Formula & Space group & Case & Functional & Remark & Result & measured \\
\hline
4H-SiC & P63mc & W on Si's site, on the quasi-cubic site of Si, net spin 1 μB at charge +1 and 2 μB at charge 0 & DFT-HSE06 & such values missed their lab check & 0 K emission peak width (FWHM) for capture of a CBM electron by the +1 charge state 0.35 eV; free-to-bound emission linewidth at 0 K (hole capture in charge state 0) 0.36 eV & - \\
Si(111) terminated with one H per outermost Si atom & - & etch step (*Si)SiH2(OH) → *Si(OH) + SiH2(g) (SiH2 leaving), 1.15 nm² surface cell & r²SCAN+rVV10 & this method missed its lab check on barriers; the products lie above the transition state; the saddle covers only part of the step & activation barrier 1.94 eV & - \\
Ta_4 adsorbed on O-for-N substituted TiN(111) (the next N layer fully replaced by O) & - & energetically preferred 3D or upright adsorption geometry & r²SCAN+rVV10 & an idealized termination & minimum Ta–Ta distance within the cluster 2.59 Å; closest contact with a surface O atom 2.00 Å; total Bader charge of the cluster 3.34 e; Hirshfeld-partitioned net spin moment on the supported cluster 0.8 Bohr magnetons; E_adh, frozen free-cluster reference (positive = bound) 9.13 eV & - \\
clean (111) surface of copper & - & reaction [C2H3O2]* + Hf(NEtMe)4 → NEtMe* + [C2H3O2]Hf(NEtMe)3* (Hf(NEtMe)4 = tetrakis(ethylmethylamido)hafnium) at a full inhibitor layer of acetic acid (bound by AcOH → C2H3O2* + ½ H2; 6.7 per nm²), less one molecule per cell,, in-plane cell area 1.48 nm², pressure of the gas 10 Pa & transition-state theory on r²SCAN+rVV10 & not checked against measurements; a product has no bond to the surface, and might desorb; an unconfirmed saddle; with estimated vibrations & lg(r_net / s⁻¹) per site, competing pathways excluded, T = 150 °C -13.3; lg(r_net / s⁻¹) per site, competing pathways excluded, T = 250 °C -11.6; lg(r_net / s⁻¹) per site, competing pathways excluded, T = 350 °C -10.4 & - \\
baddeleyite (ZrO2) & - & point defect O_i, charge +1, spin 1/2, about C1 symmetry, nucleus: Zr with 8 O at 2.05 to 2.79 Å, 2.79 Å from the atom with the most spin & r²SCAN on HSE06 geometries & this charge is never the stable one; the isotropic part lacks core polarization; in a test radical the isotropic part was over 25% off the all-electron value & axial hyperfine parameter b of ⁹¹Zr (defined by A∥ = a + 2b) -2.33 MHz & - \\
In-for-Se substitution in a freestanding monolayer of InSe & - & - & DFT-HSE06 & such values missed their lab check & (0/-) thermodynamic transition level above the valence band edge 1.86 eV; (0/-) thermodynamic transition level below the conduction band edge 0.41 eV; position of the 0/-1 defect transition level relative to E_vac -4.58 eV & - \\
AlN(0001) surface terminated by NH2 on three quarters of the top Al and by NH3 on the remaining quarter & - & reaction RuCpEt(CO)2 → Ru(C5H5)Et(CO)* + CO (RuCpEt(CO)2 = dicarbonyl(cyclopentadienyl)(ethyl)ruthenium), 1.00 nm² supercell & ωB97M-V//r²SCAN+rVV10 & r2SCAN+rVV10 missed its lab check on barriers; a lower path may exist; the polar slab has an unscreened field & E_a from the adsorbed state 1.95 eV; ΔE_TS (vs. separated reactants) 1.24 eV & - \\
[Ag(OH)(H2O)]⁰(aq) & - & linear coordination, spin singlet & ωB97M-V/SMD//B3LYP-D4 with no outer waters & - & ε_HOMO -9.426 eV; E(LUMO) (may correspond to a diffuse state) 0.461 eV; Gibbs energy of solvation in a continuum solvent -113.9 kJ mol⁻¹; dipole moment μ 10.63 D & - \\
adatom of O on free-standing monolayer ZrNCl (β) & - & - & r²SCAN+rVV10 & the same atoms are lower as another defect; such values missed their lab check & (0/2-) thermodynamic transition level above the valence band edge 2.23 eV; (0/2-) thermodynamic transition level below the conduction band edge -0.04 eV; position of the 0/-2 defect transition level relative to E_vac -4.71 eV & - \\
HCOOH adsorbed on the clean, buckled-dimer Ge(100)-p(2×2) surface & - & undissociated, 0.78 molecules/nm² & r²SCAN+rVV10 & - & surface distortion energy 0.13 eV; adsorbate contribution to the deformation energy 0.34 eV; interaction energy (E_int) of the distorted fragments, adsorbate and surface -1.36 eV; nonlocal correlation contribution to the adsorption energy (dispersion) -0.20 eV; ΔZPVE upon adsorption 0.02 eV; highest adsorbate harmonic frequency 2997 cm-1 & - \\
Al2Fe3Si4 & Cmcm, No. 63 & b > c > a & DFT-r2SCAN & - & unit-cell parameter a 3.624 Å; length of lattice vector b 12.125 Å; unit-cell edge length c 9.981 Å & a = 3.669, b = 12.385, c = 10.147 Å (293 K, diffraction, on the paper's own axes) \\
Si–Si bond oxidation in SiF3-SiH3 (Si cluster model) by aqueous HO2⁻ & - & 3 additional explicit water molecules, 1 M etchant, stepwise oxidation & DLPNO-CCSD(T)/CBS//B3LYP-D4 plus ωB97M-V/SMD solvation & this method missed its lab check; the change with temperature is unreliable & log10 of the reaction rate per bond in 1/s from the Eyring equation at 80 °C with 1 M etchant 1.2 & - \\
W2C & P-31m & neutral C vacancy, the lowest of the inequivalent C sites, removed C referred to the pure element & RPBE on rescaled r²SCAN geometries & not checked against measurements & formation energy 0.1 eV & - \\
Ru & P63/mmc, No. 194 & compressive loading in the [0001] direction, uniaxial stress state & RPBE & - & compressive true stress σ_true at 12% compressive strain 63.0 GPa; compressive true stress σ_true at 14% compressive strain 66.0 GPa; compressive true stress σ_true at 16% compressive strain 64.5 GPa; compressive true stress σ_true at 18% compressive strain 47.2 GPa & - \\
V_OH defect (one H inside an O vacancy) in amorphous Ga2O3 & - & - & DFT-HSE06 & a learned potential made the glass; not checked against measurements; leaves out levels buried in the valence band & inter-site standard deviation of the occupied defect-state Kohn-Sham eigenvalue, charge -1 0.54 eV & - \\
gas-phase ion-pair formation e⁻ + Zn(OSiMe3)2 → Zn(OSiMe3)⁺ (rearranged) + OSiMe3⁻ + e⁻ & - & - & ωB97M-V//ωB97X-D3(BJ) & not checked against measurements & thermochemical threshold E_th(0 K) 7.54 eV & - \\
amorphous HfO2 with 6.7 OH per nm² & - & N atom (in C11H24HfN3; bonded to H, 2 C and Hf; donating an H bond to O) of reacted HfCp(NMe2)3 (split into C9H17HfN2 (on O) and C2H7N (with H from the slab, with no bond to the surface)), coverage 0.84 per nm² & r²SCAN+rVV10 & one small patch, and a learned potential made the glass; other products may be lower & bond distance R(N–H) 1.02 Å; bond distance R(N–C) 1.47 Å; bond distance R(N–Hf) 2.61 Å; hydrogen-bond distance from the donated H to the O acceptor 2.26 Å; z coordinate relative to the highest non-hydrogen atom of the slab without adsorbate -0.5 Å & - \\
(0001)-oriented α-Al2O3 with its surface hydroxylated to 15.3 bridging OH per nm² & - & Br atom (bonded to B; accepting 2 H bonds from O; one of 3 alike) of intact adsorbed BBr3, 0.73 nm⁻² coverage & PBEsol ΔSCF on r²SCAN+rVV10 geometries & its lab check passed, but had no case like this; a bond of the surface opens & BE(Br 3d5/2) relative to E_vac of the surface prior to adsorption (single-line experimental calibration) 73.60 eV & - \\
W_i in amorphous Ru80P20 & - & relaxation started from the biggest holes in the network, averaged over sites & DFT-r2SCAN & a learned potential made the glass & q_Bader(W) at the energy minimum 0.98 e; QTAIM atomic volume of W at the equilibrium position 13.0 Å^3; magnetic moment of W at rest 0.0 Bohr magnetons; nearest-neighbor distance of W in the relaxed structure 2.47 Å & - \\
rutile TiO2 with 2 Te for Ti in 8 formula units & - & one quasi-random cell, stress-free, space group Cm, the ideal rutile cell's axes a ≤ b & DFT (LDA) & the same calculation in r2SCAN+rVV10 missed its lab check; the cell is polar, so this may be a frozen ferroelectric's response; undoped rutile TiO2 comes out much too soft & soft-mode frequency along the a axis 57 cm-1; frequency of the soft mode polarized along b 57 cm-1; frequency of the soft mode polarized along c 57 cm-1; a-axis soft-mode contribution normalized to the a-axis ionic dielectric constant 0.24; fractional soft-mode contribution to ε_ion along b 0.24; fraction of the c-axis ionic permittivity due to the soft mode 0.18 & - \\
surface-bound SiBrCl3 on (210)-oriented TiSi (silicon termination, axial lengths b < c < a) & - & - & r²SCAN+rVV10//rev-vdW-DF2 & the same calculation in rev-vdW-DF2 missed its lab check on binding energies & harmonic Gibbs free energy of adsorption at 10 Pa and 200 °C 0.59 eV; harmonic Gibbs free energy of adsorption at 10 Pa and 300 °C 0.84 eV; harmonic Gibbs free energy of adsorption at 10 Pa and 400 °C 1.08 eV & - \\
the reaction MoO2I2* + Si(CH3)3* → MoO2I* + SiI(CH3)3* on Mo(110) & - & - & rev-vdW-DF2 & this method puts whole depositions too far uphill; a bond is so stretched that an adsorbate may be little more than its pieces & reaction energy for separately adsorbed reactants and products 1.47 eV & - \\
formation of [B(C2H4NO2)(OH)2] and H2O from [B(OH)3] and C2H5NO2 in aqueous solution & - & ligand, in any protonation state: glycinate & ωB97M-V/SMD//B3LYP-D4 with no outer waters & not checked against measurements, and ωB97M-V/SMD's mean absolute error on binding constants is 8.1 log units & log K_eq at 25 °C -1.3; standard-state reaction Gibbs free energy (25 °C) 7.4 kJ mol⁻¹ & - \\
InGaZnO4 in a low-density amorphous state at 5.53 g/cm³ & - & In atom (bonded to 4 O and 1 H; to 5 O without the defect; 1.92 Å from the defect) at an O vacancy holding one H (charge +1; as H on metal; the missing O was bonded to 2 In and 1 Ga; nearest metals In at 2.0 Å, In at 2.2 Å, Ga at 2.9 Å, Ga at 3.1 Å and Zn at 3.2 Å) & DFT-r2SCAN & not checked against measurements; a learned potential made the glass; without the cell's charged background, about 0.2 eV higher per unit of positive charge; with the core hole its sign may differ & initial-state chemical shift of the In 1s binding energy from its mean in the defect-free film 0.44 eV; defect-induced initial-state shift in the In 1s binding energy of the same atom 0.16 eV & - \\